First-principles data

1. ordered In0.5Ga0.5P0.25As0.75 (P3m1, trigonal): r2SCAN+rVV10+SOC volume 24.6 Å^3/atom
2. BeInAlSe3S (P1, triclinic): PBEsol volume 22.8 Å^3/atom
3. ordered Cd0.8Mg0.2S0.8Se0.2 (R3m, rhombohedral): SG4 volume 25.0 Å^3/atom
4. Ga2At3 (I41/amd), +1.5% biaxial strain in the (110) plane: LDA volume 35.2 Å^3/atom
5. Nb6CN2 (P-31m): MACE-MPA-0 (machine-learned potential) volume 13.9 Å^3/atom
6. Sn2CN4 (Aea2, orthorhombic): PBEsol volume 19.0 Å^3/atom
7. SrMg2S3 (P-3m1, trigonal): PBEsol+D3(BJ) volume 19.5 Å^3/atom
8. TiAl3 (Pmmm, orthorhombic): PET-OMAD-S (machine-learned potential) volume 15.9 Å^3/atom
9. cubic GaN, biaxially strained by +3% in the (110) plane: PET-OMat-S (machine-learned potential) volume 12.3 Å^3/atom; vs experiment: unstrained GaN (P63mc): volume = 11.52 Å³/atom (diffraction)
10. ordered In0.5Al0.25Ga0.25As0.5Sb0.5 (Pm, monoclinic), biaxially strained by +1.5% in the (001) plane: PET-OMAD-S (machine-learned potential) volume 28.9 Å^3/atom
11. In2SnTeO8 (Cmmm, orthorhombic): r2SCAN volume 12.4 Å^3/atom
12. WCo3Si4 (R3, rhombohedral): HSE06 volume 11.8 Å^3/atom